First-principles data

With CAM-B3LYP, we obtain for CaLa2O4 (Fd-3m, No. 227) (lattice fixed to that of CaY2O4) a calculated bandgap of 8.38 eV.

With r²SCAN+SOC, we obtain for BaRh3Sn2 (P6/mmm, No. 191) ((11-20) biaxial strain, ε = -2%) (remark: doubtful) an average DOS within approximately ±0.2 eV of the Fermi level of 0.304 states/eV per atom and a strain energy per atom of 12.96 meV/atom.

Calculations on KH2PO3Se (Cm, No. 8) with GGA-PBEsol yield a static dielectric constant ε_0 of 6.9.

With r²SCAN, we obtain for NpP (Fm-3m, No. 225) (remark: doubtful) a C11 of 211.0 GPa, a C12 of 101.8 GPa and a C44 of -14.60 GPa.

Calculations on CdCeCu2 (P63/mmc) with MACE-MPA-0 (machine-learned potential) yield a lowest zone-centre optic mode frequency (negative when imaginary) of 60.35 1/cm.

Calculations on FePS4 (C2/m) (on the lattice of FePSe4) with DFT-LDA yield a magnetic moment of 0.16 μB per atom.

Calculations on 2H-NbTe2 with HSE06+D3(BJ) yield a calculated bandgap of 0.00 eV. Experimentally, NbTe2 (C2/m) has a band gap of 0 eV (a metal, no gap).

Calculations on eta-AuSn4 (Ccce, No. 68) with HSE yield a volume of 25.4 Å³ per atom. Experiment gives AuSn4 (Aea2) a volume of 24.84 Å³/atom (diffraction).

Calculations on Cr3Al4 (I4/mmm, No. 139) ((001) biaxial strain, ε = -0.8%) with GGA-PBEsol yield a strain energy per atom of 1.314 meV/atom and a direction-averaged in-plane stress σ_ip (positive for tension) of -1.926 GPa.

With EAM (force field), we obtain for Fe2CoPd (P-6m2, No. 187) a C44 of 42.81 GPa, a ν_H of 0.363, a speed of sound (longitudinal, polycrystalline) of 4.875 km/s, a S-wave velocity of the polycrystalline material of 2.259 km/s and a θ_D from the mean sound velocity of 327.2 K.

With GW (G0W0 from HSE06), we obtain for Ti2SnPtS8 (P3m1, No. 156) ((0001) biaxial strain, ε = -0.8%) a calculated bandgap of 1.06 eV.

With SevenNet-0 (machine-learned potential), we obtain for K3NaAu2Sb2 (Pm, No. 6) a compression modulus of 15 GPa.

With PBEsol+DMFT, we obtain for Fe4Ni5 (I4/mmm, No. 139) a largest local d moment surviving at long times in the paramagnet of 2.286 μB and a largest instantaneous d-electron local moment of 2.618 μB.

Calculations on Cs2InH5 (P4/mmm, No. 123) with vdW-DF3-opt1 yield a C13 of 11.35 GPa, a C33 of 50.34 GPa, a C44 of 17.53 GPa, a ν_H of 0.212, a speed of sound (longitudinal, polycrystalline) of 3.011 km/s and a S-wave velocity of the polycrystalline material of 1.821 km/s.

With GGA-PBEsol, we obtain for Pb2YSbO6 (Fm-3m, No. 225) (lattice fixed to that of Ba2YSbO6) (remark: doubtful) a hole effective mass m_h* harmonically averaged over directions of 1.677 m_e.

With r²SCAN, we obtain for Ga4Si2TeSe (I-4, No. 82) a volume of 24.4 Å³ per atom.